First-principles data

rVV10 run on Hf4TaSSe9 in P1, neutral Se vacancy (site 8 of 9), 30-atom cell finished: electronic density of states near the Fermi level (within about 0.4 eV) = 0.231 states/eV per atom
r²SCAN run on InCuSc (10-10) surface in P-62m, 12.7 Å thin film finished: γ_surf = 1.6 J/m2
HSEsol run on Pd2Bi in P-62m, (10-10) surface, 13.3 Å film finished: electronic density of states near the Fermi level (within about 0.2 eV) = 0.372 states/eV per atom
LDA run on GaAgMg2Se4 in I-42m finished: cell volume per atom = 25 Å³ per atom
r²SCAN run on ZnCu3 in I4/mmm, Ag atom occupying a Cu lattice site (AgCu) (site 2 of 2), 1/24 substitution finished: substitution energy = 0.5 eV
mTASK run on Ca3MgS2O2 in Cmmm finished: average electron effective mass = 0.46 m_0
GGA-PBEsol run on potassium chromite (11-20) surface in P63/mmc, 4.6 Å thin film (remark: not the ground state) finished: γ_surf = 1.1 J/m2
r²SCAN run on ZrCu2Tl2S4 in C2/m finished: cell volume per atom = 21 Å³ per atom
MS-B86bl run on MoNbN2 (11-20) surface in P63/mmc, 7.2 Å thin film (remark: doubtful: it includes the strain energy of another functional's geometry) finished: γ_surf = 2.7 J/m2
r²SCAN+D3(BJ) run on uranium difluoride dioxide in R-3m finished: unit-cell parameter a = 4.213 Å, unit cell dimension c = 15.35 Å, crystal density = 6.503 g/cm³, ⟨dNN⟩ = 2.021 Å, mean layer spacing = 5.116 Å [expt.: a = 4.206, c = 15.692 Å (diffraction), density 6.37 g/cm³ (computed from X-ray data)]
LDA run on columbite-type tin(IV) oxide (remark: doubtful: it includes the strain energy of another functional's geometry) finished: ΔHf = -1.9 eV per atom [expt.: SnO2 (tetragonal, P42/mnm): formation enthalpy -577.6 kJ/mol, or -1.995 eV/atom (298.15 K)]
HLE17 run on ramsdellite TiO2 in Pnma, Cr substituting for Ti, 1 in 8 finished: total spin magnetic moment of the cell = 2 μB, highest spin moment of any atom = 2.305 μB